DFT results

Task: estimate the vdW-DF2 result for the V_Si^{×} defect (site 5 of 7) in monoclinic ordered Sn0.125Si0.875C (No. 6) (32-atom supercell, referenced to the pure elements) (remark: doubtful: it includes the strain energy of another functional's geometry).
Answer: E_f 5.6 eV

Q: What does r2SCAN meta-GGA give for orthorhombic TaWO4 (No. 65)?
A: The density of electronic states g(E) within roughly 0.4 eV on either side of the Fermi level is 0.414 states/eV per atom.

Q: What does DFT (PBEsol) give for the (110) surface of SrMgSe2 (P4/mmm) (14.8 Å film)?
A: The ionisation energy is 4.4 eV.

Q: What does DFT (PBEsol) give for orthorhombic Pb3SSe2 (No. 71)?
A: The enthalpy of formation is -0.5 eV per atom.

Task: estimate the r2SCAN meta-GGA result for orthorhombic Na5LiC6 (No. 44) (remark: doubtful).
Answer: orientationally averaged effective hole mass (harmonic average) 2.362 m0

Task: estimate the DFT (PBEsol) result for a neutral Si vacancy (next to 1 Ge, 4 Si and 5 W) in W4Ge3Si5 (Amm2) (24-atom cell, from the pure elements).
Answer: E_f 2.7 eV

Task: estimate the DFT-LDA result for tetragonal LaAuSb2 (100) (No. 129) (thickness t = 6.6 Å) (remark: doubtful).
Answer: density of electronic states g(E) within roughly 0.2 eV on either side of the Fermi level 0.520 states/eV per atom

Task: estimate the DFT (PBE) result for the Co_Ni^{×} defect in trigonal CoPtNi (No. 156) (supercell size: 27 atoms).
Answer: average nearest-neighbor outward relaxation at the defect site -0.011 Å and maximum atomic displacement in the host lattice 0.019 Å

Q: What does PBE+D3(BJ) give for a free-standing 2D crystal of trigonal ordered Hf0.75Zr0.25S2 (No. 164) (layer count 1)?
A: The orientationally averaged effective hole mass (harmonic average) is 0.255 m0.

Q: What does DFT (PBEsol) give for Al4AsP3 (P63mc)?
A: The calculated density is 2.720 g/cm3, the mean NN distance is 2.379 Å, the unit-cell edge length a is 7.795 Å, the c is 6.399 Å, the mean interatomic distance between arsenic and its 4 nearest neighbouring atoms is 2.445 Å and the mean interatomic distance between phosphorus and its 4 nearest neighbouring atoms is 2.373 Å.

Task: estimate the rVV10 result for rhombohedral tin(II) iodide (No. 166).
Answer: elastic modulus C44 7.16 GPa and Hill-averaged Poisson ratio 0.311

Q: What does r2SCAN meta-GGA give for the N_O defect (next to 2 Ge and 1 Sn) in monoclinic ZrSnGeSiO8 (No. 6) (6.25% N substitution)?
A: The unit-cell edge length a is 4.545 Å, the unit-cell edge length b is 3.031 Å, the c is 9.247 Å, the average distance from the dopant site to its 3 nearest neighbors is 2.000 Å and the ΔV/V (per-atom volumes) is 1.026 %.

Task: estimate the DFT (PBE) result for the (010) surface of CoNi2Al2 (Imm2) (3.5 Å film).
Answer: E_surf 1.9 J/m²

Q: What does PBE+D3(BJ) give for P substituting for Se (site 5 of 5) in Sn3SSe5 (P3m1) (1 in 20)?
A: The unit-cell edge length a is 3.826 Å, the c is 17.65 Å, the average distance from the dopant site to its 3 nearest neighbors is 2.608 Å and the ΔV/V (per-atom volumes) is -1.820 %.

Task: estimate the MACE-MPA-0 (machine-learned potential) result for rhombohedral InScGaAlO6 (No. 146).
Answer: volume per atom 11 Å³ per atom

Q: What does DFT (PBEsol) give for orthorhombic ordered HfSi0.5Ge0.5O4 (No. 65)?
A: The enthalpy of formation is -2.9 eV per atom.

Q: What does DFT-LDA give for antifluorite magnesium stannide (111) (thickness t = 11.8 Å)?
A: The electron affinity (EA) is 3.5 eV.

Q: What does DFT (PBEsol) give for LiNiP2O7 (C2)?
A: The density of electronic states g(E) within roughly 0.4 eV on either side of the Fermi level is 0.250 states/eV per atom, the spin polarisation near the Fermi level is 45.03 % and the largest local magnetic moment (spin contribution) is 0.823 μ_B.

Task: estimate the r²SCAN+D3(BJ) result for the (0001) surface of α-quartz GeO2 (P3221) (5.7 Å film).
Answer: ionisation energy 8.5 eV

Task: estimate the DFT (PBE) result for orthorhombic PbSrNb2O6 (No. 65).
Answer: density of electronic states g(E) within roughly 0.4 eV on either side of the Fermi level 0.320 states/eV per atom

Q: What does MACE-MPA-0 (machine-learned potential) give for orthorhombic Cs2AgTaS4 (No. 70)?
A: The volume per atom is 34 Å³ per atom.
Measurements on it find a volume of 32.40 Å³/atom (diffraction).

Q: What does RPBE+D3(BJ) give for a free-standing 2D crystal of rhombohedral zinc chloride (No. 166) (N = 2 layers)?
A: The ionisation energy is 7.8 eV.

Task: estimate the DFT (PBEsol) result for trigonal ordered Hg0.5Zn0.5Se (11-20) (No. 156) (thickness t = 8.3 Å).
Answer: electron affinity (EA) 4.4 eV

Task: estimate the DFT (PBEsol) result for trigonal Sc2GaN3 (10-10) (No. 164) (thickness t = 10.8 Å).
Answer: E_surf 2.9 J/m²

Task: estimate the r2SCAN meta-GGA result for the H_i^{×} defect in orthorhombic ordered Si0.5Sn0.25Ge0.25 (No. 25) (24-atom supercell, referenced to the pure elements).
Answer: E_f 1.2 eV

Task: estimate the DFT (PBEsol) result for monoclinic ordered Ge0.5Sn2Si0.5N4 (No. 6) (remark: doubtful).
Answer: enthalpy of formation 0.0 eV per atom

Q: What does PBE0+D3(BJ) give for orthorhombic In3AsSb2 (010) (No. 44) (thickness t = 13.8 Å)?
A: The electron affinity (EA) is 3.9 eV.

Task: estimate the DFT (PBEsol) result for tetragonal ordered Sn0.625Si0.25Ge0.125 (No. 121).
Answer: enthalpy of formation 0.1 eV per atom

Task: estimate the r2SCAN meta-GGA result for triclinic ordered Cd0.75Zn0.125Hg0.125Se (No. 1).
Answer: orientationally averaged effective hole mass (harmonic average) 0.226 m0 and alloy formation enthalpy from the Pc parent compounds Cd3ZnSe4 and Cd3HgSe4 -0.574 meV per atom

Task: estimate the r2SCAN meta-GGA result for trigonal Tl2SnF6 (No. 164) (remark: doubtful: it includes the strain energy of another functional's geometry).
Answer: enthalpy of formation -2.4 eV per atom

Q: What does r2SCAN meta-GGA give for rhombohedral ordered Mg0.75Zn0.25O (11-20) (No. 166) (thickness t = 7.5 Å)?
A: The E_surf is 2.3 J/m².

Task: estimate the DFT (PBEsol) result for hexagonal HfMoN2 (No. 187).
Answer: bulk modulus B 316 GPa